Computed values

Compound; Symmetry; Case; Functional; Remark; Result; observed
calcium orthostannate; No. 55; Ba substitutional on Ca, substituted fraction x = 1/8; MS0; doubtful: it includes the strain energy of another functional's geometry; ΔE_sub 1.45 eV; -
CaGePt; No. 157; -; r2SCAN+SOC; -; density of states within about 0.4 eV of the Fermi energy 0.402 states/eV per atom; -
MnS6Te2; No. 12; neutral native Te interstitial, supercell of 27 atoms; hybrid DFT (HSE06); doubtful: the moment doesn't fit the electron count, so bands are partly filled on this k-mesh; "calculated HOMO-LUMO gap 0.000 eV; M_tot per cell 10.25 μB; maximum local spin moment 3.909 μB"; -
Co3FeSc4(100) surface; No. 139; 4.3 Å thin film; DFT (r2SCAN); -; "density of states within about 0.2 eV of the Fermi energy 0.813 states/eV per atom; DOS spin polarization near E_F -42.60 %; maximum local spin moment 2.590 μB"; -
In4SbTe3(100) surface; No. 139; 9.2 Å thin film; hybrid DFT (HSE06); doubtful: it includes the strain energy of another functional's geometry; surface energy 0.24 J/m^2; -
Pd5Sn(100) surface; No. 12; 8.3 Å thin film; r2SCAN+SOC; -; E_vac − E_F 4.65 eV; -
Cu3LiTe4Ti; No. 215; neutral Te vacancy, supercell of 36 atoms; HSE12s; -; "calculated largest spacing between adjacent energy levels near the Fermi level 1.518 eV; calculated HOMO-LUMO gap 1.518 eV"; undoped Cu3LiTe4Ti (P-43m): band gap 1.34 eV (powder, diffuse reflectance)
AlGa4Pd; No. 140; In substitutional on Pd, substituted fraction x = 1/4; HSE12; doubtful; density of states within about 0.4 eV of the Fermi energy 0.222 states/eV per atom; -